DFT results

According to r²SCAN, Cr$_{3}$Pt$_{5}$ [Cmmm] has a longitudinal speed of sound in a polycrystal of 4.456 km/s, a transverse speed of sound in a polycrystal of 2.233 km/s and an elastic Debye temperature of 303.6 K.
At the PBEsol level, CaMg$_{3}$C$_{6}$ [Pm] shows a longitudinal speed of sound in a polycrystal of 7.361 km/s, a transverse speed of sound in a polycrystal of 3.600 km/s and an elastic Debye temperature of 505.6 K.
At the MACE-MPA-0 (machine-learned potential) level, Ni$_{8}$N [Fm$\bar{3}$m] shows a longitudinal speed of sound in a polycrystal of 6.232 km/s, a transverse speed of sound in a polycrystal of 3.131 km/s and an elastic Debye temperature of 479.5 K.
According to SevenNet-l3i5 (machine-learned potential), Ga$_{8}$Al$_{2}$N$_{4}$As$_{5}$P [Pm] has a longitudinal speed of sound in a polycrystal of 4.939 km/s, a transverse speed of sound in a polycrystal of 2.362 km/s and an elastic Debye temperature of 300.6 K.
According to SOGGA11, zinc blende AlP [F$\bar{4}$3m] has a longitudinal speed of sound in a polycrystal of 7.755 km/s, a transverse speed of sound in a polycrystal of 4.114 km/s and an elastic Debye temperature of 501.2 K. When it is measured, the Debye temperature is 687 K (300 K).
At the PBEsol level, Sc6Bi2SbSe3 [C2/m] shows a longitudinal speed of sound in a polycrystal of 4.596 km/s, a transverse speed of sound in a polycrystal of 2.622 km/s and an elastic Debye temperature of 307.6 K.
According to PBEsol, LiMgLa$_{2}$Rh$_{2}$Si$_{4}$ [C222] (remark: doubtful: it relaxed to a cell whose proportions differ from the given one's by over 8%) has a longitudinal speed of sound in a polycrystal of 5.558 km/s, a transverse speed of sound in a polycrystal of 3.023 km/s and an elastic Debye temperature of 383.8 K.
According to PBEsol, La$_{3}$Mo$_{2}$WN$_{6}$ [C2/m] (remark: doubtful: it relaxed to a cell whose proportions differ from the given one's by over 8%) has a longitudinal speed of sound in a polycrystal of 6.476 km/s, a transverse speed of sound in a polycrystal of 3.785 km/s and an elastic Debye temperature of 518.7 K.
According to r²SCAN, ZrCoBi [F-43m] has a longitudinal speed of sound in a polycrystal of 4.710 km/s, a transverse speed of sound in a polycrystal of 2.634 km/s and an elastic Debye temperature of 323.1 K. When ZrCoBi (F-43m) is measured, the longitudinal speed of sound is 4.613 km/s (polycrystal, 295 K, ultrasonic speeds of sound), the transverse speed of sound is 2.558 km/s (polycrystal, 295 K, ultrasonic speeds of sound) and the Debye temperature is 314 K (polycrystal, 295 K, from elastic constants, ultrasonic speeds of sound).
At the PBEsol level, Ru$_{3}$CoRh$_{2}$Al$_{6}$ [Cmmm] (remark: doubtful: it relaxed to a cell whose proportions differ from the given one's by over 8%) shows a longitudinal speed of sound in a polycrystal of 6.859 km/s, a transverse speed of sound in a polycrystal of 3.886 km/s and an elastic Debye temperature of 548.8 K.
At the PBEsol level, Ni5Hg [Cmmm] shows a longitudinal speed of sound in a polycrystal of 5.025 km/s, a transverse speed of sound in a polycrystal of 2.506 km/s and an elastic Debye temperature of 367.3 K.
According to MACE-MPA-0+D3(BJ) (machine-learned potential), ZnAl2Se4 [Fd-3m] has a longitudinal speed of sound in a polycrystal of 5.018 km/s, a transverse speed of sound in a polycrystal of 2.599 km/s and an elastic Debye temperature of 314.8 K.
At the BEEF-vdW level, TaSi$_{3}$Ge$_{4}$ [P$\bar{4}$3m] shows a longitudinal speed of sound in a polycrystal of 4.569 km/s, a transverse speed of sound in a polycrystal of 2.317 km/s and an elastic Debye temperature of 270.0 K.
According to HSE06, Sr$_{2}$RuH$_{6}$ [Fm$\bar{3}$m] has a longitudinal speed of sound in a polycrystal of 4.803 km/s, a transverse speed of sound in a polycrystal of 2.851 km/s and an elastic Debye temperature of 409.4 K.
At the PBEsol level, NaRuBi2O6 [P21/c] (remark: not the ground state) shows a longitudinal speed of sound in a polycrystal of 3.988 km/s, a transverse speed of sound in a polycrystal of 2.302 km/s and an elastic Debye temperature of 321.9 K.
At the PBEsol level, Ti8AlGa5 [C2/m] shows a longitudinal speed of sound in a polycrystal of 6.733 km/s, a transverse speed of sound in a polycrystal of 4.173 km/s and an elastic Debye temperature of 551.4 K.
According to PET-OMAD-S (machine-learned potential), HfAuCuIn [F$\bar{4}$3m] has a longitudinal speed of sound in a polycrystal of 3.591 km/s, a transverse speed of sound in a polycrystal of 1.454 km/s and an elastic Debye temperature of 189.3 K.
According to PBEsol, Co$_{3}$Cu$_{4}$ [Imm2] has a longitudinal speed of sound in a polycrystal of 5.606 km/s, a transverse speed of sound in a polycrystal of 2.846 km/s and an elastic Debye temperature of 428.0 K.
At the PBEsol level, Ga$_{2}$AlBAs$_{4}$ [Cm] shows a longitudinal speed of sound in a polycrystal of 5.508 km/s, a transverse speed of sound in a polycrystal of 3.222 km/s and an elastic Debye temperature of 390.6 K.
According to PBEsol, Mg$_{3}$CdS$_{3}$Se [Pmmm] has a longitudinal speed of sound in a polycrystal of 5.887 km/s, a transverse speed of sound in a polycrystal of 3.412 km/s and an elastic Debye temperature of 424.5 K.
According to PBEsol, rock salt MgTe has a longitudinal speed of sound in a polycrystal of 4.381 km/s, a transverse speed of sound in a polycrystal of 2.598 km/s and an elastic Debye temperature of 290.1 K.
According to HSE06, spinel CdAl2O4 [Fd-3m] has a longitudinal speed of sound in a polycrystal of 7.574 km/s, a transverse speed of sound in a polycrystal of 3.810 km/s and an elastic Debye temperature of 580.6 K.
According to HSE06, cubic CaGeO3 perovskite [Pm-3m] has a longitudinal speed of sound in a polycrystal of 8.666 km/s, a transverse speed of sound in a polycrystal of 5.122 km/s and an elastic Debye temperature of 774.4 K. Experimentally, CaGeO3 (perovskite, Pnma) has a longitudinal speed of sound of 8.15 km/s and a transverse speed of sound of 4.59 km/s (isotropic aggregate).